dihafnium silicide (space group I4/mcm), (101) slab, d$_{slab}$ = 6.0 Å by DFT-LDA -> surface energy 2.48 J/m²
C16 Zr2Ni (space group I4/mcm), (101) surface, 4.1 Å film by DFT (PBE) -> surface energy 1.69 J/m²
Ca2AsBr (space group P3m1) by DFT (PBEsol) -> mean electronic relative permittivity 5.315, long-wavelength refractive index (mean over directions) 2.305
Al1 Ga1 In1 P3 (space group C2), tin substituting for gallium (site 1 of 2), 1 of 6 replaced by PBE+D3 -> calculated widest gap near the Fermi level 1.401 eV, calculated gap between filled and empty levels 0.000 eV
cubic rubidium calcium trifluoride, neutral missing fluorine atom, 40-atom supercell, elemental reference states by r2SCAN meta-GGA -> defect formation energy 6.78 eV
lithium cobalt(II) phosphate (space group I$\bar{4}$) by DFT (PBEsol) -> largest spin moment on one atom 2.546 μB [expt.: LiCoPO4 (Pnma): ordered moment = 3.54 μB (for Co, at a low temperature, by neutron diffraction, on a single crystal)]
Bi1 I4 Li1 (space group Imma), (110) slab, d$_{slab}$ = 9.4 Å by DFT (PBE) -> surface energy 0.09 J/m²
Mo1 S2 Se2 Ti1 (space group P$\bar{6}$m2), neutral missing selenium atom, calculated in a cell of 24 atoms by r2SCAN meta-GGA (remark: doubtful) -> density of states within about 0.4 eV of the Fermi level 0.372 states/eV per atom